tetragonal GeO<sub>2</sub> by PET-OMat-S+D3(BJ) (machine-learned potential) (remark: without LO-TO splitting) -> top zone-centre optical mode 801 cm-1; vs expt.: highest zone-centre phonon 873 cm⁻¹ (rutile-type, 300 K, micro-Raman spectroscopy)